We ran PBEsol0 on orthorhombic Hf3O8Zr [Amm2] and found that its computed energy band gap is 6.79 eV.
When VS [R-3m] is calculated with WC, the computed energy band gap is 0.00 eV.
We ran HSE06@PBE on LaYO3 [P-3m1] and found that its computed energy band gap is 5.77 eV.
We ran optB88-vdW on monoclinic Ge3S2Se2Sn [Pm] and found that its computed energy band gap is 1.02 eV.
When orthorhombic AlGa5P6 [C222] ((001) biaxial strain, ε = -2.4%) is calculated with GLLB-SC, the computed energy band gap is 2.24 eV.
We ran WC on orthorhombic HfO5W [Pmn21] and found that its computed energy band gap is 1.04 eV.
We ran hybrid DFT (HSE06) on orthorhombic CaO5Ti2 [Pmmn] (under an applied pressure of 10 GPa) and found that its computed energy band gap is 4.21 eV.
When monoclinic Si8TaW3 [P2/m] is calculated with DFT (LDA), the computed energy band gap is 0.00 eV.
As measured, AlCu (C2/m) has a band gap of 0 eV (metallic, no gap). When eta2-AlCu [C2/m] (starting from the P-1 structure) is calculated with PBE+D3(BJ), the computed energy band gap is 0.00 eV.
We ran DFT (LDA) on monoclinic MoNbSi8W2 [P2/m] ((010) biaxial strain, ε = +1.5%) and found that its computed energy band gap is 0.00 eV.
We ran optB88-vdW on rhombohedral Ag4BeO6 [R-3m] and found that its computed energy band gap is 0.00 eV.
When Al5P3AsSb [Cm] (on the lattice of Ga5P3AsSb) is calculated with DFT (r2SCAN), the computed energy band gap is 0.32 eV.
In experiments on unstrained AgO2Sc (R-3m), the optical gap is 3.8 eV (powder, diffuse reflectance). When rhombohedral AgO2Sc [R-3m] (at the lattice parameters of KScO2) is calculated with DFT (PBE), the computed energy band gap is 1.15 eV.
When HfPtS4 [P3m1] is calculated with LDA+SOC, the computed energy band gap is 0.57 eV.
Experiment gives unstrained SrTiO3 (perovskite, Pm-3m) a band gap of 3.1 eV (indirect). We ran GW (G₀W₀@LDA) on cubic strontium titanate ((001) biaxial strain, ε = +3%) and found that its computed energy band gap is 3.16 eV.
When HfZr2TiO8 [I-42m] (-3% biaxial strain in the (110) plane, other dimensions held) is calculated with DFT (r2SCAN), the computed energy band gap is 3.89 eV.
When trigonal Al3As5Ga3Sb [P3m1] is calculated with hybrid DFT (HSE06), the computed energy band gap is 0.52 eV.
We ran revTPSS on η-AuSn4 [Ccce] ((001) in-plane biaxial strain of +1%, no out-of-plane cell relaxation) and found that its computed energy band gap is 0.00 eV.
Experiment gives Al0.5In0.5N (alloy, wurtzite, P63mc) an optical gap of 2.56 eV (film, sputtered on sapphire, degenerate n-type 10^20-10^21 cm-3, Burstein-Moss shifted). We ran hybrid DFT (HSE06) on monoclinic AlInN2 [Cm] ((001) biaxial strain, ε = +1.5%) and found that its computed energy band gap is 2.31 eV.
We ran DFT (PBEsol) on trigonal GeSi3 [P3m1] and found that its computed energy band gap is 0.27 eV.
When GeSb2S4 [I-4m2] is calculated with DFT (LDA), the computed energy band gap is 0.00 eV.
We ran vdW-DF-cx on a sheet of CsF (on the lattice of TlF) (remark: doubtful) and found that its computed energy band gap is 5.24 eV.
When NiSbSc (F-43m) is measured, the band gap is 0.38 eV (Arrhenius fit of resistivity). We ran GW (G₀W₀@PBE) on half-Heusler NiSbSc and found that its computed energy band gap is 0.76 eV.
We ran HSEsol on tetragonal Pb5STe4 [I4/mmm] (under an applied pressure of 1.5 GPa) and found that its computed energy band gap is 0.71 eV.